Computed values

Calculations on GdIr₂ (Fd3̄m, #227) with r²SCAN yield a density of 16.62 g/cm³, an energy above competing phases of -168 meV/atom, a cohesive energy of 6.92 eV/atom and a states at Fermi level of 0.45 per eV per atom.
In experiments on YSF (P63/mmc), the volume is 19.75 Å³/atom (diffraction). With r²SCAN, we obtain for YSF (P63mc) a volume of 19.5 Å³/atom.
With r²SCAN, we obtain for LiTl₃F₆ (Fm3̄m, #225) a net moment of 0.00 μB/atom.
Calculations on Co₄As₉Te₃ (R3, #146) with GGA-PBE yield a density of 6.85 g/cm³, a cohesive energy of 3.55 eV/atom and a states at Fermi level of 0.72 per eV per atom.
With r²SCAN, we obtain for BaSr(BH₄)₃Cl (Cmcm, #63) a calculated band gap of 6.18 eV.
Calculations on Y₃NiAl₃Si₂ (P6̄2m, #189) with GGA-PBE yield a volume of 18.9 Å³/atom.
With r²SCAN, we obtain for Hf₅Ru₁₁B₄ (P4/m, #83) a shear modulus of 130 GPa and a Young's modulus of 334 GPa.
Calculations on RbTiI3 (Pnma) with r²SCAN+U yield an energy of formation of -1.30 eV/atom.
Calculations on Mg₃AsN (Imma, #74) with r²SCAN yield a density of 3.61 g/cm³, an energy above competing phases of -35 meV/atom and a cohesive energy of 3.45 eV/atom.
Calculations on Na₂EuAu₂ (P3̄m1, #164) with GGA-PBE yield a volume of 28.1 Å³/atom.
Calculations on FeOs₂O₆ (C2, #5) with r²SCAN+U yield an energy of formation of -1.29 eV/atom.
With r²SCAN, we obtain for PmCd₄Zn₂ (I4/mmm, #139) a density of 8.27 g/cm³, an energy above competing phases of 127 meV/atom and a states at Fermi level of 0.42 per eV per atom.
Calculations on SrAlBO₄ (P2₁/c, #14) with r²SCAN yield a net moment of 0.00 μB/atom.
With r²SCAN+rVV10 with independent particles and HSE06's gap, we obtain for As2O3 (Fdd2) (gap: HSE06, wavelength: 589, thickness: 500) an electronic permittivity by independent particles of 3.35.
With r²SCAN+rVV10, we obtain for TlNi3CoO8 (R-3m) a volume of 13.6 Å³/atom.
Calculations on ZrBrCl (P6₃mc, #186) with r²SCAN+rVV10 yield a calculated band gap of a free layer of 1.12 eV.
With r²SCAN, we obtain for Th₂Zn₁₇ (R3̄m, #166) a calculated band gap of 0.00 eV.
With r²SCAN, we obtain for NiCu₂ZnSb₂ (Pmm2, #25) a volume of 16.4 Å³/atom.
With r²SCAN, we obtain for GdOF (I4/m, #87) a net moment of 0.00 μB/atom.
With optB86b-vdW, we obtain for PdPtI4 (P42/m) a net moment of 0.00 μB/atom.
As measured, YTaO4 (C2/c) has an optical gap of 5.0 eV (single crystal, absorption edge from Tauc plots of polarized transmittance). Calculations on M'-YTaO4 (P2/c) with GGA-PBE yield a calculated least direct gap of 4.44 eV.
Calculations on H3Br4O2Cl (P1) with HSE06+D3 yield a calculated band gap of 3.45 eV.
With r²SCAN, we obtain for Na2CuAlP2 (Ibam) an energy of formation of -0.59 eV/atom.
Experiment gives Al2Si2O5(OH)4 (P1) a volume of 9.67 Å³/atom (2 K, diffraction). With r²SCAN+D4, we obtain for kaolinite Al₂Si₂O₅(OH)₄ a volume of 9.6 Å³/atom.
With r²SCAN, we obtain for La2Mn3RuSi4 (C2/m) a net moment of 0.00 μB/atom.
Calculations on Cu₂SnBr₆ (R3̄, #148) with r²SCAN+rVV10 yield an energy of formation of -0.57 eV/atom.
With r²SCAN, we obtain for LiLuW₂O₈ (Cmm2, #35) (no spin) a volume of 11.8 Å³/atom.
With GGA-PBE, we obtain for Zr₂ZnGa₇ (Immm, #71) a volume of 17.9 Å³/atom.
Calculations on RbMoBr₃ (C2/c, #15) with r²SCAN+U+rVV10 yield a density of 4.23 g/cm³ and an energy above competing phases of 108 meV/atom.
With GGA-PBE, we obtain for Hf₃ZrNi₂ (Fmm2, #42) a bulk modulus of 129 GPa.
With r²SCAN+rVV10, we obtain for Cs₄IrO₄ (C2/m, #12) a calculated least direct gap of 0.98 eV.
Calculations on Li₂CdSb (Fm3̄m, #225) with r²SCAN yield an energy of formation of -0.44 eV/atom.